Task: estimate the DFT (PBEsol) result for Mg5Pd4Co [P4/mmm].
Answer: cell volume per atom 15 A^3/atom

Measurements on Cu2ZnSnS4 (I-4) at ambient pressure find a volume of 20.02 Å³/atom (293 K, diffraction).
Q: What does HSE06 hybrid DFT give for kesterite-type Cu2ZnSnS4 (at 16 GPa)?
A: The cell volume per atom is 17 A^3/atom.

Q: What does r2SCAN meta-GGA give for hexagonal YAgSn [P63mc] (+2.4% biaxial strain in the (0001) plane)?
A: The cell volume per atom is 25 A^3/atom.

Task: estimate the rev-vdW-DF2 result for Bi3SbSTe5 [R3m].
Answer: cell volume per atom 33 A^3/atom

Task: estimate the DFT (PBEsol) result for triclinic Lu4Sc2CoO12 [P1].
Answer: cell volume per atom 12 A^3/atom

When V2C (Pbcn) is measured, the volume is 10.99 Å³/atom (diffraction).
Q: What does MACE-MPA-0 (machine-learned potential) give for trigonal V2C [P-3m1]?
A: The cell volume per atom is 11 A^3/atom.

In the lab, C18H19Cl2FeN6O3S2 (Cc) shows a volume of 11.01 Å³/atom (110 K, diffraction).
Task: estimate the rVV10 result for C18H19Cl2FeN6O3S2 [Cc].
Answer: cell volume per atom 11 A^3/atom

Q: What does PET-OMat-S (machine-learned potential) give for tetragonal MgZrCoIn [P4222]?
A: The cell volume per atom is 18 A^3/atom.